DFT results

DFT-r2SCAN gives IrZrSi (Pnma) a mass density of 10.75 g cm⁻³, a formation energy with respect to competing phases of -117 meV/atom, a cohesive energy (E_coh) of 7.03 eV per atom and a DOS(EF) of 0.57 per eV per atom.

r2SCAN+rVV10 gives SiPSe (P2₁/c) a modulus of rigidity of 18 GPa and a Young's modulus of elasticity of 44 GPa.

DFT-HSE06 gives Zn₁₃K₂Te₁₄ (P4̄m2) a calculated minimum vertical gap between the valence and conduction bands of 2.02 eV.

DFT-r2SCAN predicts that MoCrAl3Si (P2/c) has a magnetic moment per atom of 0.00 μ_B/atom.

DFT-r2SCAN predicts that V₂Zr₂Sr₂O₁₁ (R32) has a modulus of rigidity of 32 GPa and a Young's modulus of elasticity of 86 GPa.

In experiments on Ta2C (P-3m1), the volume is 13.77 Å³/atom (293 K, diffraction). DFT-r2SCAN predicts that tantalum hemicarbide (Ta₂C) (R3̄m) has a volume per atom of 13.9 Å3/atom.

a learned potential, in random cells that it relaxed and DFT didn't gives Sc₃SbTe₃ (I4₁32) (pair: Sb Te) an E_ord (MLIP energies, cells relaxed with the MLIP and not DFT) of 71 meV/atom.

DFT-r2SCAN predicts that Mn2ZnN (Cmcm) has a minimum anti-site pair energy of 1.63 eV.

DFT-r2SCAN predicts that Ti₁₃Ca₁₄H₂O₃₉ (Pm) has a formation energy per atom of -3.30 eV per atom.

DFT-r2SCAN gives Sn₂AlLiF₁₂ (P1̄) a formation energy per atom of -3.04 eV per atom.

r2SCAN+rVV10 predicts that Bi₄Ti₃Cs₂Se (R3̄m) (spin polarization neglected) has a mass density of 7.25 g cm⁻³, a cohesive energy (E_coh) of 3.47 eV per atom and a DOS(EF) of 0.527 per eV per atom.

HSE06+D3 gives W4(N2)(N3H)(N3)22 (P1) a volume per atom of 15.3 Å3/atom.

Experiment gives TiO2 (rutile, P42/mnm) a bulk modulus of 206 GPa. r2SCAN+U+rVV10 predicts that titanium dioxide(B) (C2/m) has a bulk elastic modulus of 201 GPa.

RPBE predicts that a (110)-oriented surface of B2 ZnCu (remark: relaxed again to a volume 9% larger than its try's) has a RPBE adsorption energy of S of -1.02 eV.

DFT-HSE06 predicts that SnRhMgLi (F4̄3m) has a calculated band gap of 0.00 eV.

DFT-r2SCAN gives Ga₂Ta₂C (P6₃/mmc) a modulus of rigidity of 93 GPa and a Young's modulus of elasticity of 235 GPa.

DFT-r2SCAN predicts that NaPt8 (P3m1) has a calculated band gap of 0.00 eV.

DFT-r2SCAN predicts that a (0001)-oriented surface of calcium nitride bromide (Ca₂NBr) (R3̄m) has an E_surf of 0.54 J/m^2.

r2SCAN+U gives OsTiCl₆ (Fdd2) a mass density of 4.26 g cm⁻³ and a formation energy with respect to competing phases of 78 meV/atom.

r2SCAN+U gives Mo₃K₇O₁₃ (P1̄) (remark: the magnetic order is undecided) a magnetic moment per atom of 0.04 μ_B/atom.

r2SCAN+D4 gives Li₃Cu(C₆H₄O₃N)₄·4H₂O (P1) a formation energy per atom of -0.52 eV per atom.

DFT-PBEsol predicts that AuRhLaSi (Cmcm) has a formation energy per atom of -1.01 eV per atom.

r2SCAN+rVV10 gives InCsS₂ (C2/c) a mass density of 4.11 g cm⁻³, a formation energy with respect to competing phases of -62 meV/atom and a cohesive energy (E_coh) of 3.61 eV per atom.

DFT-r2SCAN gives a (010)-oriented surface of Ga₂AgLiO₄ (Pc) an E_surf of 1.16 J/m^2.

r2SCAN+rVV10 gives Ag16Sn7MoSe8S15Cl (P1) a mass density of 5.30 g cm⁻³, a formation energy with respect to competing phases of 97 meV/atom and a cohesive energy (E_coh) of 3.40 eV per atom.

DFT-r2SCAN predicts that BaIn3Ta4O12 (R-3m) has a modulus of rigidity of 90 GPa and a Young's modulus of elasticity of 226 GPa.

r2SCAN+rVV10 gives a (001)-oriented surface of Cu₂Ba₃Ge₂ (Immm) an E_surf of 0.42 J/m^2.

G0W0@r2SCAN (with r2SCAN's spin-orbit coupling added) gives Cs2HgTe (Fm-3m) a calculated direct QP gap (G₀W₀+SOC) of 2.94 eV and a calculated difference between the direct and fundamental band gaps (G0W0+SOC) of 0.17 eV.

DFT-r2SCAN predicts that vanadium monosulfide (VS) (Pmmn) has a bulk elastic modulus of 91 GPa.

a calculation of effective masses (r2SCAN on HSE06's structure, without spin-orbit coupling) gives chalcopyrite beryllium silicon nitride an electron density-of-states effective mass of 0.40 m_e, a valence-band DOS effective mass of 5.20 m_e, a mean hole effective mass mh* of 1.10 m_e, a minimum interband spacing to the next-higher band over near-edge electron states of 0.00 eV, a m*e along the lightest axis of 0.31 m_e and a largest principal value of the conduction-band effective mass tensor of 0.53 m_e.

DFT-r2SCAN predicts that Ru₃Sr₂O₁₂ (I4₁/a) has a bulk elastic modulus of 36 GPa.

r2SCAN+rVV10 predicts that a (010)-oriented surface of InZr₃N (Cmcm) has an E_surf of 1.98 J/m^2.